First-principles data

Q: What does r2SCAN give for D022 vanadium trialuminide?
A: The volume is 14 Å³ per atom.

Task: estimate the PBEsol result for B3PAsSb [Imm2].
Answer: density 5.060 g/cm³, mean distance to the nearest neighbour 2.063 Å, lattice constant a 3.416 Å, lattice constant b 3.420 Å, lattice constant c 14.61 Å and mean distance from the B site to its 4 nearest neighbours 2.101 Å

Q: What does PBEsol+D3 give for K₂HF [P4/mmm, No. 123]?
A: The mean electron effective mass is 0.70 electron masses.

Q: What does SevenNet-l3i5 (machine-learned potential) give for wurtzite silicon carbide ((0001)-plane biaxial strain: +2%)?
A: The energy relative to the unstrained cell is 12.82 meV/atom and the mean in-plane stress, positive in tension is 9.549 GPa.

Task: estimate the PBEsol result for half-Heusler YNiSb.
Answer: density 7.253 g/cm³, mean distance to the nearest neighbour 2.716 Å, lattice constant a 6.272 Å and mean distance from the Y site to its 4 nearest neighbours 2.716 Å
In the lab, it shows a = 6.312 Å (diffraction).

Q: What does PBEsol give for rock-salt MgSe [Fm-3m] (-1.5% uniaxial strain along [110])?
A: The density is 4.274 g/cm³, the mean distance to the nearest neighbour is 2.710 Å, the shortest distance from Se to its first shell of neighbours is 2.710 Å, the longest distance from Se to its first shell of neighbours is 2.733 Å and the mean transverse strain is 0.340 %.
As measured, unstrained MgSe (rock salt, Fm-3m) has a density of 4.21 g/cm³.

Q: What does PBE give for zinc-blende ZnS [F-43m]?
A: The volume is 20 Å³ per atom.
When it is measured, the volume is 19.09 Å³/atom (diffraction).

Task: estimate the EAM (force field) result for CoAgAl₃ [P3m1, No. 156] (remark: without LO-TO splitting).
Answer: highest zone-center phonon frequency 308 cm⁻¹